C6H8N2O3S (P21/c): calculated and measured properties

Volume: calculated: r2SCAN+rVV10 9.15 Å³/atom | measured: 9.51 Å³/atom (295 K, diffraction)